BiTeI (P3m1): calculated and measured properties

Lattice thermal conductivity at 300 K. Calculations give 2.241 W/(m K) with PET-MAD-S 1.6+D3(BJ) (machine-learned potential), 2.05 W/(m K) with rVV10, 2.27 W/(m K) with Boltzmann equation in r2SCAN+D4 and 2.3 W/(m K) with r2SCAN+rVV10. Measurements give 1 W/(m K) (thermal conductivity, polycrystal, 300 K, less the electrons' part, laser flash with Dulong-Petit heat capacity).

Lattice constant a. Calculations give 4.336 Å with DFT (PBEsol), 4.427 Å with DFT (PBE), 4.386 Å with r2SCANh, 4.397 Å with r2SCAN-L, 4.382 Å with PBE0, 4.396 Å with r2SCAN meta-GGA, 4.575 Å with vdW-DF2, 4.364 Å with r2SCAN+D3(BJ), 4.357 Å with r2SCAN+rVV10, 4.3 Å with DFT-LDA, 4.465 Å with BEEF-vdW, 4.369 Å with r2SCAN0, 4.336 Å with vdW-DF-cx and 4.381 Å with HSE06 hybrid DFT. Experiment gives 4.31 Å (CdI2 type (C6)), 4.336 Å and 4.339 Å.

Bulk modulus. Calculations give 20.6 GPa with r2SCAN+rVV10 and 18 GPa with r2SCAN+D4. Measurements give 20.5 GPa (third-order Birch-Murnaghan fit).

Lattice constant c. Calculations give 6.94 Å with HSEsol, 7.27 Å with r2SCAN meta-GGA, 7.279 Å with r2SCAN-L, 7.425 Å with HSE06 hybrid DFT, 6.682 Å with DFT-LDA, 7.419 Å with PBE0, 7.016 Å with OFR2, 7.075 Å with r2SCAN+D4, 7.58 Å with DFT (PBE), 6.874 Å with DFT (PBEsol), 6.831 Å with PBE+D3, 7.237 Å with r2SCAN0, 6.71 Å with HSE06+D3 and 7.286 Å with revTPSS. Measurements give 6.83 Å (CdI2 type (C6)), 6.84 Å and 6.854 Å (hexagonal layered polar ambient-pressure phase, x-ray diffraction).

Band gap. Calculations give 1.32 eV with DFT (PBE), 1.60 eV with LAK, on the r2SCAN+rVV10 structure, 1.56 eV with HSE06+D3, 2.40 eV with PBE0, 1.70 eV with HSE06 hybrid DFT, 1.12 eV with vdW-DF-cx, 1.51 eV with r2SCAN+D4, 1.06 eV with DFT-LDA, 1.91 eV with evGW0, on the r2SCAN+rVV10 structure, 1.71 eV with G₀W₀@PBE, on the r2SCAN+rVV10 structure, 3.84 eV with CAM-B3LYP, on the r2SCAN+rVV10 structure, 1.11 eV with DFT (PBEsol), 5.50 eV with LC-ωPBE, on the r2SCAN+rVV10 structure and 1.56 eV with r2SCAN meta-GGA. In the lab it is 0.45 eV (optical gap, 295 K, indirect edge, includes participating phonon energy, absorption edge), 0.38 eV and 0.36 eV (trigonal polar layered, optical spectroscopy).

Electronic dielectric constant. Calculations give 8.68 with PBE0, 8.81 with r2SCAN0, 10.6 with r2SCAN+rVV10, 10.1 with r2SCAN, on the r2SCAN+D4 structure, 9.37 with DFT (PBE), 10.47 with r2SCAN meta-GGA, 8.79 with HSE06 hybrid DFT, 10.5 with r2SCAN, on the r2SCAN+rVV10 structure, 14.8 with r2SCAN shifted to the HSE06 gap + SOC, 14.4 with DFT-LDA, 10.4 with r2SCAN+D3, 13.5 with revPBE+D3, 11.8 with HSE06+D3 and 12.4 with DFT (PBEsol). Measurements give 19 (in the basal plane).

Density. Calculations give 6.78 g/cm³ with vdW-DF3-opt2, 6.88 g/cm³ with vdW-DF-cx, 5.98 g/cm³ with DFT (PBE), 6.647 g/cm³ with r2SCAN+D3(BJ), 6.64 g/cm³ with r2SCAN+D3, 6.32 g/cm³ with r2SCAN meta-GGA, 6.925 g/cm³ with PBE+D3(BJ), 6.68 g/cm³ with r2SCAN+rVV10, 7.21 g/cm³ with HSE06+D3, 6.57 g/cm³ with r2SCAN+D4 and 6.7 g/cm³ with rev-vdW-DF2. In the lab it is 6.91 g/cm³.

Formation energy. Calculations give -0.347 eV/atom with vdW-DF3-opt2, -0.534 eV/atom with r2SCAN+D3(BJ), -0.425 eV/atom with r2SCANh, -0.411 eV/atom with r2SCAN+D3, -0.495 eV/atom with PET-OMat-S+D3(BJ) (machine-learned potential), -0.519 eV/atom with DFT-LDA, -0.405 eV/atom with HSE06 hybrid DFT, -0.41 eV/atom with PBE0, -0.362 eV/atom with optB88-vdW, -0.421 eV/atom with r2SCAN meta-GGA, -0.382 eV/atom with BEEF-vdW, -0.377 eV/atom with DFT (PBE), -0.346 eV/atom with DFT (PBEsol) and -0.342 eV/atom with r2SCAN, corrected for spin-orbit coupling. Experiment gives -82.58 kJ/mol, or -0.2853 eV/atom (formation enthalpy, 298 K, EMF data of Aliev and Babanly 2008).

Highest zone-center phonon (calculated without LO-TO splitting). Calculations give 152.9 cm⁻¹ with r2SCAN+D3(BJ), 152 cm⁻¹ with DFT-LDA, 150 cm⁻¹ with DFT (PBEsol), 157 cm⁻¹ with r2SCAN0, 145 cm⁻¹ with DFT (PBE), 149 cm⁻¹ with PET-OMat, harmonic, on a structure that the potential relaxed and DFT didn't, 156 cm⁻¹ with HSEsol, 153 cm⁻¹ with r2SCAN+rVV10, harmonic, 150 cm⁻¹ with PET-MAD, harmonic, on a structure that the potential relaxed and DFT didn't, 162 cm⁻¹ with HSE06+D3, 154 cm⁻¹ with PBE0, 150 cm⁻¹ with r2SCAN meta-GGA, 153 cm⁻¹ with HSE06 hybrid DFT and 148 cm⁻¹ with optB86b-vdW. Measurements give 150 cm⁻¹ (trigonal layered ambient-pressure phase, single crystal, polarised Raman spectroscopy).